Simulation summary

DFT (r2SCAN) predicts that MnThPN (space group P4/nmm, no. 129) has a V/N of 18 Å^3/atom. DFT (r2SCAN) gives ZnCo2ScGe2 (space group P-3m1, no. 164) a V/N of 14 Å^3/atom. DFT (r2SCAN) predicts that FeCrMo (space group Imma, no. 74) has a V/N of 13 Å^3/atom. r2SCAN+rVV10 predicts that C26H30Cu2N4O10 (space group P-1, no. 2) has a V/N of 9 Å^3/atom. r2SCAN+U predicts that Fe2VO7P (space group Cm, no. 8) has a V/N of 12 Å^3/atom. r2SCAN+rVV10 gives C10H16Br3HgN (space group P-1, no. 2) a V/N of 11 Å^3/atom. DFT (r2SCAN) predicts that Zn3TeO6 (space group C2/c) has a V/N of 11 Å^3/atom. r2SCAN+U gives K2NpP2O8 (space group P-3, no. 147) a V/N of 17 Å^3/atom. DFT (r2SCAN) gives YMn4Ge6 (space group I-42m) a V/N of 17 Å^3/atom. r2SCAN+rVV10 predicts that BiSn2Au (space group R3m, no. 160) has a V/N of 27 Å^3/atom. DFT (r2SCAN) gives Ca2Rh2Zn3Ga (space group Cm) a V/N of 19 Å^3/atom. r2SCAN+rVV10 predicts that ThPdRbS3 (space group P2_1/m, no. 11) has a V/N of 28 Å^3/atom. DFT (r2SCAN) gives InAuSr2 (space group P2_1/m, no. 11) a V/N of 33 Å^3/atom. r2SCAN+U gives PaNiCd2O6 (space group C2/m, no. 12) a V/N of 13 Å^3/atom. r2SCAN+U gives SrCaMn2O6 (space group Pmc21) a V/N of 11 Å^3/atom. DFT (r2SCAN) predicts that Ga3Co4Sc2 (space group Cmce, no. 64) has a V/N of 14 Å^3/atom. DFT (r2SCAN) gives CuPd14Mn (space group P4/mmm, no. 123) a V/N of 15 Å^3/atom. r2SCAN+rVV10 predicts that AcTlI4 (space group C2/m, no. 12) has a V/N of 48 Å^3/atom. DFT (r2SCAN) gives WMgO4 (space group Pbcn, no. 60) a V/N of 11 Å^3/atom. In experiments on WMgO4 (P2/c), the volume is 11.00 Å³/atom (diffraction). r2SCAN+U+rVV10 gives NiFrCl3 (space group P6_3/mmc, no. 194) a V/N of 27 Å^3/atom. r2SCAN+rVV10 predicts that UPa3Cs3S8 (space group R-3m, no. 166) has a V/N of 31 Å^3/atom. DFT (r2SCAN) gives Fe2PS3 (space group Pm, no. 6) a V/N of 14 Å^3/atom. DFT (r2SCAN) predicts that SnInNi4Ba2 (space group P-3m1, no. 164) has a V/N of 23 Å^3/atom. r2SCAN+U predicts that VO2(R) has a V/N of 10 Å^3/atom. Experiment gives it a volume of 9.77 Å³/atom (diffraction). DFT (r2SCAN) gives InAu2Ag5 (space group Pbam, no. 55) a V/N of 18 Å^3/atom. r2SCAN+U+rVV10 gives Ag2Mn3Br8 (space group R-3m) a V/N of 27 Å^3/atom. DFT (r2SCAN) predicts that Ni3S8 (space group R-3) has a V/N of 16 Å^3/atom. r2SCAN+rVV10 predicts that Ba2MgUTe5 (space group Cmc21) has a V/N of 36 Å^3/atom. r2SCAN+rVV10 predicts that C10H10F2N2O4 (space group P2_1, no. 4) has a V/N of 9 Å^3/atom. r2SCAN+U+rVV10 predicts that Mo2OCl8 (space group C2/m, no. 12) has a V/N of 26 Å^3/atom. Experimentally, Mo2OCl8 (P2/c) has a volume of 24.98 Å³/atom (diffraction). DFT (r2SCAN) gives CaPdSeO6 (space group P312) a V/N of 12 Å^3/atom. DFT (r2SCAN) predicts that Zn4LaBa (space group Imm2, no. 44) has a V/N of 24 Å^3/atom.